{"formula": "orthorhombic silicon(IV) sulfide", "sg": "Ibam", "xc": "PET-OMat (a learned potential that was trained on PBE), at its own relaxed structure and not DFT's", "volume [Å³/atom]": 34.2, "measured": "volume 24.96 Å³/atom (diffraction)"}
{"formula": "palladium(II) iodate", "sg": "Pbca", "xc": "RPBE", "remark": "it relaxed far from the starting structure", "volume [Å³/atom]": 21.3, "measured": "volume 14.76 Å³/atom (293 K, diffraction)"}
{"formula": "Ba2YbTaO6", "sg": "Fm-3m", "xc": "r2SCANh", "volume [Å³/atom]": 14.7, "measured": "volume 14.77 Å³/atom (diffraction)"}
{"formula": "mohite (dicopper tin trisulfide)", "xc": "HSEsol", "volume [Å³/atom]": 19.6, "measured": "volume 20.11 Å³/atom (diffraction)"}
{"formula": "BaSn2S5", "sg": "Pccn", "xc": "revPBE+D3", "volume [Å³/atom]": 24.6, "measured": "volume 25.21 Å³/atom (293 K, diffraction)"}
{"formula": "zincblende indium monoantimonide", "xc": "LAK", "volume [Å³/atom]": 37.8, "measured": "volume 33.85 Å³/atom (diffraction)"}
{"formula": "cotunnite-type calcium dihydride", "xc": "vdW-DF2", "volume [Å³/atom]": 12.2, "measured": "volume 12.25 Å³/atom (150 K, diffraction)"}
{"formula": "LB4", "sg": "I41cd", "xc": "r2SCAN+rVV10", "volume [Å³/atom]": 8.7, "measured": "volume 8.89 Å³/atom (diffraction)"}
{"formula": "Cs3Bi2I6Cl3", "sg": "P-3m1", "xc": "optB86b-vdW", "volume [Å³/atom]": 41.7}
{"formula": "EuGe2-type strontium digermanide", "xc": "LDA", "volume [Å³/atom]": 23.8, "measured": "volume 25.11 Å³/atom (diffraction)"}
{"formula": "EuSe2", "sg": "I4/mcm", "xc": "HSE", "volume [Å³/atom]": 27.0}
{"formula": "jalpaite (Ag3CuS2)", "xc": "PBE+D3", "volume [Å³/atom]": 17.2, "measured": "volume 18.41 Å³/atom (diffraction)"}
{"formula": "Er-211", "sg": "Pnma", "xc": "r2SCANh", "volume [Å³/atom]": 13.2, "measured": "volume 13.53 Å³/atom (diffraction)"}
{"formula": "FeB-type titanium monosilicide", "sg": "Pnma", "xc": "GGA-PBEsol", "volume [Å³/atom]": 14.5}
{"formula": "Na2Be4(B2O5)(BO3)2", "sg": "P1", "xc": "HSE", "volume [Å³/atom]": 9.6}
{"formula": "baddeleyite (zirconium(IV) oxide)", "xc": "revTPSS", "volume [Å³/atom]": 11.8, "measured": "volume 11.74 Å³/atom (diffraction)"}
{"formula": "vacancy-ordered double perovskite cesium hexabromostannate(IV)", "xc": "AM05", "volume [Å³/atom]": 38.7}
{"formula": "Pb4FeSb6S14", "sg": "P21/c", "xc": "rev-vdW-DF2", "volume [Å³/atom]": 23.4, "measured": "volume 24.14 Å³/atom (diffraction)"}
{"formula": "orthorhombic palladium diselenide", "sg": "Pbca", "xc": "OFR2", "volume [Å³/atom]": 21.8, "measured": "volume 21.20 Å³/atom (diffraction)"}
{"formula": "chalcopyrite cadmium tin diphosphide", "sg": "I-42d", "xc": "vdW-DF2", "volume [Å³/atom]": 28.4}
{"formula": "KCu4AsS4", "sg": "P21", "xc": "optB86b-vdW", "volume [Å³/atom]": 19.2, "measured": "volume 19.65 Å³/atom (293 K, diffraction)"}
{"formula": "beryllium orthosilicate", "sg": "R-3", "xc": "B3LYP", "volume [Å³/atom]": 8.9, "measured": "volume 8.82 Å³/atom (diffraction)"}
{"formula": "NaV2O4", "sg": "C2/c", "xc": "r²SCAN", "volume [Å³/atom]": 11.7, "measured": "volume 11.58 Å³/atom (293 K, diffraction)"}
{"formula": "Ba2CuTeO6", "sg": "C2/m", "xc": "B3LYP", "remark": "it relaxed far from the starting structure", "volume [Å³/atom]": 15.2, "measured": "Ba2CuTeO6 (I4/m): volume 13.50 Å³/atom (diffraction)"}